First-principles data

## spinel manganese ferrite
HSE results
calculated band gap: 1.34 eV
measured: MnFe2O4 (Fd-3m): band gap 1.5 eV (nanostructure, 6 nm, diffuse reflectance)

## defect chalcopyrite mercury indium selenide
HSE results
calculated band gap: 1.45 eV
measured: band gap 1.45 eV

## Na2CdTeS in P3m1
HSE results
calculated band gap: 2.21 eV

## BeCd4In2Te8 in I-4m2
HSE results
calculated band gap: 1.50 eV